{"compound": "L12 Pt3Sn", "space_group": "Pm-3m", "method": "HSE06 hybrid DFT", "volume [Å³ per atom]": 16.2, "experiment": "volume 16.00 Å³/atom (diffraction)"}
{"compound": "TiHf2SiO8", "space_group": "#35", "method": "BEEF-vdW", "volume [Å³ per atom]": 11.0}
{"compound": "CaAu2GeS4", "space_group": "I222", "method": "DFT-LDA", "remark": "doubtful: it relaxed to a cell whose proportions differ from the given one's by over 8%", "volume [Å³ per atom]": 21.1}
{"compound": "NiAlGa", "space_group": "Amm2", "method": "DFT (PBEsol)", "volume [Å³ per atom]": 14.8}
{"compound": "Y6AlGaSe4", "space_group": "C2/m", "method": "HSE06 hybrid DFT", "volume [Å³ per atom]": 24.7}
{"compound": "PtMnBr6", "space_group": "#148", "method": "DFT (PBEsol)", "remark": "not the ground state", "volume [Å³ per atom]": 25.1}
{"compound": "MoP2", "space_group": "#12", "method": "SCAN+rVV10", "volume [Å³ per atom]": 14.4}
{"compound": "ScAsS", "space_group": "P4/nmm", "method": "HSE06 hybrid DFT", "volume [Å³ per atom]": 18.0}
{"compound": "GeS2", "space_group": "#43", "system": "+0.8% uniaxial strain along [010]", "method": "DFT (PBEsol)", "volume [Å³ per atom]": 27.7, "experiment": "unstrained GeS2 (Fdd2): volume 24.82 Å³/atom (diffraction)"}
{"compound": "PbSnGe3Si3", "space_group": "#6", "system": "-1.6% biaxial strain in the (001) plane", "method": "WC", "volume [Å³ per atom]": 24.4}
{"compound": "V4AuC2P", "space_group": "P-6m2", "method": "r2SCAN+SOC", "volume [Å³ per atom]": 11.7}
{"compound": "Pt2TiMgSr", "space_group": "#119", "method": "MACE-MPA-0 (machine-learned potential)", "volume [Å³ per atom]": 21.6}
{"compound": "CaSbN", "space_group": "P21/m", "method": "PBE0", "volume [Å³ per atom]": 20.7}
{"compound": "T′-La2CuO4", "space_group": "I4/mmm", "method": "vdW-DF2", "volume [Å³ per atom]": 15.7, "experiment": "La2CuO4 (Cmce): volume 13.58 Å³/atom (diffraction)"}
{"compound": "Ga2ZnCuSr", "space_group": "#119", "method": "r2SCAN meta-GGA", "volume [Å³ per atom]": 19.5}
{"compound": "Cu3Nb", "space_group": "#123", "method": "DFT-LDA", "volume [Å³ per atom]": 12.5}
{"compound": "YSc2GaC", "space_group": "P4/mmm", "method": "DFT (PBEsol)", "volume [Å³ per atom]": 19.0}
{"compound": "Al5PtTaTi", "space_group": "#25", "method": "HISS", "volume [Å³ per atom]": 15.4}
{"compound": "In2B2PSb3", "space_group": "P3m1", "method": "optB88-vdW", "volume [Å³ per atom]": 24.3}
{"compound": "HgPbSe2", "space_group": "#160", "method": "r2SCAN+rVV10", "volume [Å³ per atom]": 32.4}
{"compound": "IrTi5", "space_group": "#65", "method": "r2SCAN+SOC", "volume [Å³ per atom]": 16.2}
{"compound": "MgBe5S2Te4", "space_group": "P3m1", "system": "-1.5% uniaxial strain along [0001]", "method": "HSE06 hybrid DFT", "volume [Å³ per atom]": 21.0}
{"compound": "WP2", "space_group": "C2/m", "system": "+1.5% uniaxial strain along [100]", "method": "HSE06 hybrid DFT", "volume [Å³ per atom]": 14.6, "experiment": "unstrained WP2 (C2/m): volume 14.60 Å³/atom (diffraction)"}
{"compound": "Ga4Sc2Ca4O13", "space_group": "#121", "method": "r2SCAN meta-GGA", "volume [Å³ per atom]": 16.5}
{"compound": "YLiCs2I6", "space_group": "#225", "method": "N12", "volume [Å³ per atom]": 42.5}
{"compound": "YRuSi", "space_group": "P-6m2", "method": "r2SCAN+SOC", "volume [Å³ per atom]": 19.6}
{"compound": "ZnB2O4", "space_group": "#66", "method": "HSE06 hybrid DFT", "volume [Å³ per atom]": 8.3}
{"compound": "FeMnSi8", "space_group": "#65", "method": "SevenNet-0 (machine-learned potential)", "volume [Å³ per atom]": 14.0}
{"compound": "PdScSi", "space_group": "#187", "method": "r2SCAN+rVV10", "volume [Å³ per atom]": 16.4}
{"compound": "ThK2I2Br4", "space_group": "#12", "method": "r2SCAN+D3(BJ)", "volume [Å³ per atom]": 43.1}
{"compound": "W4Si3C", "space_group": "#42", "method": "DFT (PBEsol)", "volume [Å³ per atom]": 13.6}
{"compound": "LiSb3O4Br2", "space_group": "Amm2", "method": "DFT (PBEsol)", "volume [Å³ per atom]": 17.1}